Simulation summary

compound & space group & case & observed & functional & remark & result \\
\hline
(001)-oriented MoTa$_{2}$Ge$_{2}$Si$_{4}$ surface & C2, #5 & 13.2 Å film & - & r²SCAN+SOC & - & workfunction 4.17 eV \\
AgAuMg$_{2}$ & P4/mmm, #123 & - & - & DFT (PBEsol) & - & DOS within ~0.4 eV of E$_{F}$ 0.282 states/eV per atom \\
Zn$_{3}$NiSc$_{2}$ & R$\bar{3}$m, #166 & Sc$_{Ni}^{0}$ center, 24-atom cell & - & r2SCAN meta-GGA & - & DOS within ~0.4 eV of E$_{F}$ 0.705 states/eV per atom \\
(100)-oriented VAgRb$_{2}$Se$_{4}$ surface & Fddd, #70 & 7.4 Å film & - & HSE06 hybrid DFT & - & theoretical E$_{g}$ 0.28 eV \\
(100)-oriented HgCd$_{5}$Te$_{6}$ surface & C2, #5 & 13.8 Å film & - & r2SCAN meta-GGA & - & VBM depth below vacuum 5.39 eV \\
Cd$_{4}$OF$_{6}$ & P4$_{2}$/nmc, #137 & S$_{F}$ center (site 1 of 2), 1 in 24 & - & r2SCAN meta-GGA & - & theoretical energy of the lowest unoccupied state relative to the highest occupied state 0.563 eV \\
Ga$_{4}$InAu$_{3}$Ca$_{2}$ & P$\bar{4}$m2, #115 & - & - & r2SCAN meta-GGA & - & lattice parameter a 4.299 Å; c-axis length 11.24 Å; volumetric mass density 8.512 g cm⁻³; average nearest-neighbor distance ⟨d$_{NN}$⟩ 2.717 Å; mean interatomic distance between gallium and its 4 nearest neighbouring atoms 2.631 Å \\
Mg$_{2}$SiO$_{4}$ & P$\bar{3}$m1, #164 & Ru$_{Mg}$ center (site 1 of 2), 1 in 8 & - & DFT-LDA & doubtful: it includes the strain energy of another functional's geometry & substitutional energy 6.77 eV \\
Sr2Sb & I4/mmm & (100) surface, 12.4 Å film & - & r²SCAN+rVV10 & doubtful: it includes the strain energy of another functional's geometry & surface energy γ 0.62 J m-2 \\
Mn2CuAs2O8 & P-1 & (001) surface, 6.2 Å film & - & HSE12 & - & VBM depth below vacuum 8.00 eV \\
Au$_{2}$SbTe & R$\bar{3}$m, #166 & - & - & r2SCAN meta-GGA & - & lattice parameter a 4.071 Å; c-axis length 19.72 Å; volumetric mass density 11.32 g cm⁻³; average nearest-neighbor distance ⟨d$_{NN}$⟩ 2.855 Å; minimum interatomic distance 2.842 Å \\
rock-salt HfN & Fm$\bar{3}$m, #225 & Ce$_{Hf}$ center, 1 in 16 & - & r2SCAN meta-GGA & - & DOS within ~0.4 eV of E$_{F}$ 0.336 states/eV per atom \\
body-centered tetragonal In & - & Ga$_{In}$ center, 1 in 32 & - & r²SCAN+SOC & doubtful: it includes the strain energy of another functional's geometry & substitutional energy 0.26 eV \\
Cu$_{2}$LaMg$_{6}$ & P4/mmm, #123 & V$_{Mg}^{0}$ center (site 3 of 3), 72-atom cell & - & DFT (PBEsol) & - & DOS within ~0.4 eV of E$_{F}$ 0.571 states/eV per atom \\
BaLaBi & I4/mmm & (100) surface, 9.9 Å film & - & HSE06 hybrid DFT & doubtful: it includes the strain energy of another functional's geometry & surface energy γ 0.57 J m-2 \\
Pb$_{2}$BeMgP$_{4}$ & I$\bar{4}$, #82 & - & - & SevenNet-0 (machine-learned potential) & - & atomic volume 24.6 Å3/atom \\
InGa7Se5S3 & P3m1 & neutral S vacancy (site 2 of 3), 48-atom cell & - & HSE06+D3(BJ) & - & theoretical widest DOS gap near the Fermi level E$_{F}$ 1.414 eV; theoretical energy of the lowest unoccupied state relative to the highest occupied state 1.414 eV \\
NbLaNaKO$_{5}$ & P4/nmm, #129 & Mo$_{Nb}$ center, 1 in 4 & - & r2SCAN meta-GGA & - & net spin magnetic moment per cell 1 μ_B \\
HgTeSe$_{2}$ & C2/m, #12 & nanosheet, 1 layer & - & MVS & - & EA 3.62 eV \\
(100)-oriented Al$_{2}$GaAsSb$_{2}$ surface & I$\bar{4}$m2, #119 & 6.4 Å film & - & r²SCAN+D3(BJ)-ATM & - & VBM depth below vacuum 4.99 eV \\
Rh4Pd & Immm & (001) surface, 20.2 Å film & - & r2SCAN meta-GGA & - & workfunction 4.72 eV \\
(101)-oriented Ti$_{2}$HfSi$_{2}$ surface & P4/mbm, #127 & 9.0 Å film & - & r2SCAN meta-GGA & - & surface energy γ 2.44 J m-2 \\
Hf$_{2}$BiNaO$_{6}$ & C2/m, #12 & V$_{O}^{0}$ center (3-fold site), 30-atom cell & - & r2SCAN meta-GGA & - & max. displacement of host atoms 1.079 Å \\
SnIn$_{2}$Pd$_{4}$Ca & R$\bar{3}$m, #166 & Ca$_{In}^{0}$ center, 32-atom cell & - & r²SCAN+SOC & - & DOS within ~0.4 eV of E$_{F}$ 0.325 states/eV per atom \\
PtSn$_{2}$TiSe$_{8}$ & P3m1, #156 & Ta$_{Sn}$ center (site 1 of 2), 1 in 6 & - & DFT (PBEsol) & doubtful: it includes the strain energy of another functional's geometry & substitutional energy -1.36 eV \\
CV2 & Pbcn & - & - & DFT (PBEsol) & - & DOS within ~0.4 eV of E$_{F}$ 0.658 states/eV per atom \\
HfZrNb2Sn2 & I4mm & - & - & N12 & - & DOS within ~0.4 eV of E$_{F}$ 0.607 states/eV per atom \\
In$_{3}$Sc$_{4}$N$_{7}$ & Imm2, #44 & H$_{i}^{0}$ center, 28-atom cell & - & r2SCAN meta-GGA & - & theoretical widest DOS gap near the Fermi level E$_{F}$ 1.484 eV; theoretical energy of the lowest unoccupied state relative to the highest occupied state 0.000 eV \\
Cu$_{3}$TiS$_{4}$ & P$\bar{4}$3m, #215 & Se$_{S}$ center, 1 in 16 & - & r2SCAN meta-GGA & - & lattice parameter a 5.459 Å; mean dopant–neighbour distance over the 4 closest atoms 2.441 Å; change in average atomic volume 0.661 % \\
(100)-oriented MnRbCs$_{2}$O$_{4}$ surface & Imm2, #44 & 12.5 Å film & - & r2SCAN meta-GGA & - & surface energy γ 0.35 J m-2 \\
FeSi$_{2}$ & P4/mmm, #123 & Sc$_{Fe}$ center, 25% Sc & - & DFT-LDA & - & DOS within ~0.4 eV of E$_{F}$ 0.717 states/eV per atom; spin polarisation of the electronic states near the Fermi level 15.56 %; net spin magnetic moment per cell 3.017 μ_B; largest local spin magnetic moment μ$_{spin}$ 0.847 μ_B \\
Ni3Sb & Pm-3m & - & Ni3Sb (Pmmn): volume 13.02 Å³/atom (diffraction) & DFT (PBEsol) & - & atomic volume 12.5 Å3/atom \\